| Crystal | Space group | Method | Result | measured |
|---|---|---|---|---|
| cubic Tl2O3 | - | BEEF-vdW | lattice constant a 10.838 Å | a = 10.52 Å (avicennite, bixbyite type) |
| CoP3 | Im-3 | revTPSS | lattice constant a 7.654 Å | a = 7.707 Å |
| monoclinic GeP | - | GGA-PBE | lattice constant a 17.157 Å; lattice constant b 3.659 Å; lattice constant c 9.933 Å; cell angle β 109.43 degrees | a = 15.14, b = 3.638, c = 9.19 Å (on the paper's own axes) |
| perovskite KZnF3 | Pm-3m | BLYP | isotropic shear modulus 31.0 GPa; isotropic Young's modulus 80.5 GPa; isotropic Poisson's ratio 0.298; elastic constant C11 108 GPa; elastic constant C12 46.0 GPa; elastic constant C13 46.0 GPa | shear modulus 39.2 GPa (perovskite, 295 K, Hill average of measured single-crystal constants, ultrasonic pulse), Poisson's ratio 0.289 (perovskite, 295 K, Hill average of measured single-crystal constants, ultrasonic pulse), C11 134.5 GPa, C12 52.7 GPa |